DFT results

monoclinic N3S4Br (#11) by r2SCAN+D4 → mean atomic volume 23 A^3/atom
orthorhombic Ba13Ni2Zn4 (#71) by r2SCAN meta-GGA → mean atomic volume 47 A^3/atom
tetragonal TaW2N3 (#123) by r2SCAN meta-GGA → mean atomic volume 12 A^3/atom
cubic SrTaO3 by HSE06 hybrid DFT → mean atomic volume 13 A^3/atom
Zn2Si2AsP3 (C2) by r2SCANh → mean atomic volume 19 A^3/atom
Zr2Br3Cl (P-6m2) by r2SCAN+rVV10 → mean atomic volume 24 A^3/atom
orthorhombic BeVSiO4 (#63) by r2SCAN+U → mean atomic volume 9 A^3/atom
LiSbS2 (C2/m) by r2SCAN meta-GGA → mean atomic volume 23 A^3/atom
trigonal Li7Lu3Cu2As6 (#164) by r2SCAN meta-GGA → mean atomic volume 16 A^3/atom
monoclinic TlGd3O6 (#12) by r2SCAN meta-GGA → mean atomic volume 14 A^3/atom
orthorhombic HfSnO4 (#30) by r2SCANh → mean atomic volume 12 A^3/atom
KTaCl6 (F-43m) by r2SCAN meta-GGA → mean atomic volume 31 A^3/atom
tetragonal AlHTe (#82) by r2SCAN meta-GGA → mean atomic volume 26 A^3/atom
monoclinic ordered Sn0.2Ge0.8Te (#8) by r2SCAN+rVV10 → mean atomic volume 28 A^3/atom
Mg2CdZn2S5 (I-4m2) by r2SCANh → mean atomic volume 22 A^3/atom
Gd3InN (Pm-3m) by r2SCAN meta-GGA → mean atomic volume 23 A^3/atom [experimental value: volume = 23.00 Å³/atom (diffraction)]
trigonal LiNb3Te6 (#164) by r2SCAN+D4 → mean atomic volume 25 A^3/atom
rhombohedral IrZn (#166) by r2SCAN meta-GGA → mean atomic volume 14 A^3/atom
trigonal Cs3Fe2Cl9 (#164) by r2SCAN+U → mean atomic volume 29 A^3/atom [experimental value: Cs3Fe2Cl9 (P63/mmc): volume = 28.79 Å³/atom (diffraction)]
rhombohedral LuRuCdH6 (#160) by DFT (PBEsol) → mean atomic volume 9 A^3/atom
Cs5Lu3Cr2S10 (R-3m) by r2SCAN+rVV10 → mean atomic volume 25 A^3/atom
hexagonal KBeNbO4 (#173) by r2SCAN meta-GGA → mean atomic volume 16 A^3/atom
hexagonal Ba2CrRuO6 (#186) by PBE+U → mean atomic volume 14 A^3/atom
tetragonal LaGa6 (#125) by r2SCAN meta-GGA → mean atomic volume 20 A^3/atom
hexagonal ThV6Sn6 (#191) by r2SCAN+rVV10 → mean atomic volume 19 A^3/atom
TlSbF6 (Fm-3m) by r2SCAN meta-GGA → mean atomic volume 26 A^3/atom
cubic Tl2TcBr6 (#225) by r2SCAN meta-GGA → mean atomic volume 31 A^3/atom
hexagonal CePt2B (#180) by r2SCAN meta-GGA → mean atomic volume 17 A^3/atom [experimental value: volume = 17.15 Å³/atom (diffraction)]
ScSiTe3 (R-3) by r2SCAN+rVV10 → mean atomic volume 31 A^3/atom
tetragonal CsRbK4O3 (#107) by r2SCAN meta-GGA → mean atomic volume 23 A^3/atom
tetragonal UMn4P2 (#136) by r2SCAN+rVV10 → mean atomic volume 15 A^3/atom
tetragonal MgV2H7 (#139), NM calculation by r2SCAN meta-GGA → mean atomic volume 6 A^3/atom